1. SnCSi6 (R3m): DFT (PBE) lattice constant a 7.521 Å, lattice constant c 9.342 Å, density 3.257 g/cm³, mean distance to the nearest neighbour 2.178 Å, mean distance from Sn to its 4 nearest neighbours 2.460 Å
2. Sc3InGa2N6 (P3m1), S dopant on a N site (S_{N}) (site 5 of 6), 1/24 substitution: MACE-MPA-0 (machine-learned potential) substitution energy 1.4 eV
3. Zr2AlN3 (I4/mmm), (001) surface plane, 20.0 Å thick film: revPBE work function 0.6 eV
4. ordered In0.5Al0.5P0.5As0.5 (Pmm2): DFT (PBEsol) shear modulus (Hill average) 34.82 GPa, Young's modulus (Hill average) 89.57 GPa, Poisson's ratio (Hill average) 0.286, longitudinal speed of sound in a polycrystal 5.211 km/s, transverse speed of sound in a polycrystal 2.853 km/s, elastic Debye temperature 328.2 K
5. ordered Pb2SnS2Te0.5Se0.5 (Amm2): PET-OMat-S (machine-learned potential) (remark: doubtful: the cell and its end members may not have kept one structure) energy of mixing from Pb2SnS2Te and Pb2SnS2Se in the I4mm structure 8.502 meV/atom
6. hexagonal diamond (carbon): GLLB-SC calculated band gap 4.6 eV; vs expt.: C (diamond II, Fd-3m): band gap 5.47 eV
7. CoNiSi4 (C2/m), (100) surface plane, 18.6 Å thick film: DFT (PBE) work function 4.9 eV
8. PtPdSi2 (Pmn21), (100) surface, 7.1 Å film: DFT (PBE) work function 4.8 eV
9. HfWO5 (Pm), Cl dopant on an O site (Cl_{O}) (site 5 of 5), 1/20 substitution: r2SCAN meta-GGA density of states within about 0.4 eV of the Fermi level 0.064 states/eV per atom
10. YAgSi (P-62m): MACE-MPA-0 (machine-learned potential) formation energy -0.6 eV/atom
11. alpha-germanium selenide (Pnma), free-standing 2D crystal, 2L: HSE06@PBE ionization energy 4.8 eV; vs expt.: GeSe (orthorhombic (GeS-type, Pnma)): ionisation energy 5.47 eV (photoemission)
12. HfTiO4 (C2/m), (100) surface, 5.0 Å film: PET-OMAD-S (machine-learned potential) surface energy 1.3 J/m2
13. C54-titanium disilicide: SevenNet-0 (machine-learned potential) volume 14 Å³/atom; vs expt.: volume 14.14 Å³/atom (diffraction)
14. NaAgGeS3 (P2_1): r2SCAN0 calculated band gap 3.6 eV
15. FeNiB2 (Pmn21), (100) surface, 4.6 Å film: DFT (PBE) (remark: doubtful) surface energy 2.9 J/m2
16. anti-CdCl2-type diyttrium carbide: DFT (PBE) volume 23 Å³/atom; vs expt.: volume 22.71 Å³/atom (diffraction)
17. RuCuAl4 (P4/mmm): DFT (PBEsol) lattice constant a 4.267 Å, lattice constant c 5.396 Å
18. hafnon (hafnium silicate): PBE0@PBE calculated band gap 8.0 eV; vs expt.: HfSiO4 (amorphous): band gap 6.0 eV
19. Sn2Pb3Se4Te (I4mm): HSE06 hybrid DFT (remark: doubtful: the step to a band edge, which was taken from another method's bands, may not hold here) calculated gap between filled and empty levels 0.000 eV
20. Si5C3Ge2 (C2), (100) surface, 15.3 Å film: HSE06@PBE ionization energy 4.9 eV
21. FeB-type TiSi (Pnma), (001) surface, 9.9 Å film: DFT (PBEsol) density of states within about 0.2 eV of the Fermi level 0.845 states/eV per atom
22. α-hafnium nitride chloride, free-standing 2D crystal, 1-layer-thick film: r2SCAN+rVV10 ionization energy 6.4 eV
23. Zr3Si3N8 (Pm): DFT (PBEsol) (remark: doubtful) hole mass (harmonic mean over directions) 1.466 m_e
24. HfTeS2 (P2_1/m): PBE+D3(BJ) (remark: doubtful: differences from other cells or methods may come from unequal k-meshes, smearings or other settings) lattice constant a 5.053 Å, lattice constant b 3.707 Å